* orthorhombic Co$_{5}$Ge$_{3}$ (space group Cmmm): DFT-r2SCAN D(E) averaged from about 0.4 eV below to about 0.4 eV above E$_{F}$ 0.602 states/eV per atom, spin polarization ratio near the Fermi energy -4.12 %, max. atomic spin moment m$_{s}$ 1.043 μ_B
* trigonal silver aluminum sulfide (AgAlS$_{2}$) (space group P3m1), tellurium incorporated on the sulfur sublattice ($\mathrm{Te_{S}}$) (4-fold site), x_Te = 2.78%: DFT-HSE06 computed largest spacing between adjacent energy levels near the Fermi level 2.431 eV, computed energy gap between occupied and unoccupied states 2.431 eV; vs experimental value: undoped AgAlS2 (I-42d): band gap 3.13 eV (single crystal, room-temperature gap)
* tetragonal CoIrCaSi$_{2}$ (space group I-4m2), neutral interstitial oxygen ($\mathrm{O_{i}}$), simulation box of 25 atoms: r2SCAN+rVV10 D(E) averaged from about 0.4 eV below to about 0.4 eV above E$_{F}$ 0.348 states/eV per atom
* tetragonal SnPdAu$_{2}$ (space group I-4m2), (100) slab, 4.1-Å-thick slab: DFT-PBEsol surface energy σ 1.05 J m⁻²
* rutile TiO2 (space group P42/mnm), Y substituting for Ti, 1 in 8: AM05 (remark: doubtful: it includes the strain energy of another functional's geometry) substitution energy E$_{sub}$ 1.35 eV
* tetragonal Ni$_{2}$Co$_{5}$Mn$_{3}$ (space group P4mm), iron incorporated on the cobalt sublattice ($\mathrm{Fe_{Co}}$) (site 1 of 5), x_Fe = 20%: DFT-PBEsol (remark: not the ground state; doubtful) cell parameter a 2.424 Å, unit-cell edge length c 17.62 Å, avg. dopant–NN distance (12 neighbors) 2.477 Å, volumetric strain based on volume per atom 0.520 %
* tetragonal ordered Hf$_{0.5}$Zr$_{0.5}$O$_{2}$ (space group I4$_{1}$/amd), neutral zirconium vacancy ($\mathrm{V_{Zr}}$), 24-atom supercell, elemental reference states: optPBE-vdW (remark: doubtful: it includes the strain energy of another functional's geometry) energy of formation 15.94 eV
* tetragonal In$_{2}$ScYN$_{4}$ (space group I-4m2), (100) slab, 9.4-Å-thick slab: vdW-DF3-opt1 (remark: doubtful: it includes the strain energy of another functional's geometry) surface energy σ 1.09 J m⁻²
* KCuSe (space group P63/mmc), P substituting for Se, 1 in 8: B3PW91 (remark: doubtful: a missing or small moment may come from starting with too little spin, or none) net μ$_{spin}$ per cell 0.000 μ_B, max. atomic spin moment m$_{s}$ 0.000 μ_B
* monoclinic Mo$_{6}$Ti$_{2}$CN$_{3}$ (space group C2), oxygen incorporated on the nitrogen sublattice ($\mathrm{O_{N}}$) (next to 6 Mo), 1 in every 9 substituted: DFT (LDA) (remark: doubtful: it includes the strain energy of another functional's geometry) substitution energy E$_{sub}$ -0.59 eV
* monoclinic Sb$_{6}$S$_{4}$Te$_{5}$ (space group C2/m), two-dimensional (2D) nanosheet, 1-layer-thick film: PET-MAD-S 1.6+D3(BJ) (machine-learned potential) cleavage energy 0.34 J m⁻²
* WTaMoRu5 (space group Cm): LDA (VWN) D(E) averaged from about 0.4 eV below to about 0.4 eV above E$_{F}$ 0.890 states/eV per atom
* WPt12 (space group Im-3), neutral Pt vacancy, 26-atom cell, W-rich: DFT-PBEsol energy of formation 1.31 eV
* MgPb2S3 (space group Immm), (001) surface, 12.2 Å film: DFT (LDA) electron affinity 3.66 eV
* monoclinic Zr$_{3}$Pb$_{2}$O$_{8}$ (space group C2/m): HSE06+BSE n(589 nm) with excitonic effects 2.297
* AlAuNiZr, (10-10) surface slab, about 11 Å thick, with palladium in place of the outermost gold: DFT-r2SCAN D(E) averaged from about 0.2 eV below to about 0.2 eV above E$_{F}$ 0.655 states/eV per atom
* tetragonal AlPtCoIr (space group P4mm), germanium incorporated on the aluminum sublattice ($\mathrm{Ge_{Al}}$), x_Ge = 12.5%: DFT-PBEsol D(E) averaged from about 0.4 eV below to about 0.4 eV above E$_{F}$ 0.821 states/eV per atom, spin polarization ratio near the Fermi energy -45.69 %, net μ$_{spin}$ per cell 18.8 μ_B, max. atomic spin moment m$_{s}$ 1.892 μ_B
* HfTiAsP (space group P-6m2), Zr substituting for Hf, 1 in 8: PET-MAD-S 1.6 (machine-learned potential) substitution energy E$_{sub}$ -0.29 eV
* cubic InCuPtHf (space group F-43m), neutral interstitial boron ($\mathrm{B_{i}}$), 32-atom supercell, elemental reference states: DFT-r2SCAN energy of formation 2.04 eV
* rhombohedral Pt$_{3}$Co (space group R-3m), (11-20) slab, 6.8-Å-thick slab: HSE12s (remark: doubtful: it includes the strain energy of another functional's geometry) surface energy σ 2.08 J m⁻²
* Ca2AuO2Br (space group R-3m): DFT-r2SCAN E$_{form}$ -2.28 eV per atom
* rhombohedral BiSbAs$_{2}$ (space group R3m), tin incorporated on the antimony sublattice ($\mathrm{Sn_{Sb}}$), 1 in every 7 substituted: DFT (LDA) (remark: doubtful: it includes the strain energy of another functional's geometry) substitution energy E$_{sub}$ -0.32 eV
* triclinic Ge$_{7}$S$_{3}$Se$_{2}$Te$_{2}$ (space group P1), arsenic incorporated on the tellurium sublattice ($\mathrm{As_{Te}}$) (site 2 of 2), 1 in every 4 substituted: WC (remark: doubtful: it includes the strain energy of another functional's geometry) substitution energy E$_{sub}$ 0.29 eV
* kesterite copper zinc germanium sulfide (space group I-4), tungsten incorporated on the zinc sublattice ($\mathrm{W_{Zn}}$), 1 in every 4 substituted: MS0 net μ$_{spin}$ per cell 0.000 μ_B, max. atomic spin moment m$_{s}$ 0.000 μ_B
* monoclinic AuAgS$_{2}$ (space group P2$_{1}$/c): DFT-HSE06 E$_{form}$ -0.08 eV per atom
* tetragonal Al$_{2}$AgTi (space group P4mm), (110) slab, 8.4-Å-thick slab: PET-OMat-S (machine-learned potential) surface energy σ 1.14 J m⁻²
* trigonal Nb$_{6}$Mg$_{3}$O$_{11}$ (space group P-3m1), scandium incorporated on the magnesium sublattice ($\mathrm{Sc_{Mg}}$) (4-fold site), 1 in every 6 substituted: PET-MAD-S 1.6 (machine-learned potential) substitution energy E$_{sub}$ -1.20 eV
* hexagonal ordered Hf$_{0.5}$Zr$_{0.5}$N (space group P-6m2), tungsten incorporated on the zirconium sublattice ($\mathrm{W_{Zr}}$), 1 in every 9 substituted: mBEEF (remark: doubtful: it includes the strain energy of another functional's geometry) substitution energy E$_{sub}$ 3.81 eV
* In2GaAl2As5 (space group Imm2), (010) surface, 8.3 Å film: DFT (LDA) electron affinity 4.13 eV
* tetragonal SnCu$_{3}$Pt$_{4}$ (space group I4/mmm), neutral interstitial nitrogen ($\mathrm{N_{i}}$), 32-atom supercell, elemental reference states: PET-OMat-S (machine-learned potential) energy of formation 3.02 eV
* rhombohedral CuPd (space group R-3m), (11-20) slab, 9.4-Å-thick slab: HISS computed VBM–CBM gap 0.00 eV; vs experimental value: bulk CuPd (Pm-3m): band gap 0 eV (metallic, no gap)
* tetragonal PdPt$_{4}$Ru (space group P4/mmm), (110) slab, 5.8-Å-thick slab: optB88-vdW D(E) averaged from about 0.2 eV below to about 0.2 eV above E$_{F}$ 1.443 states/eV per atom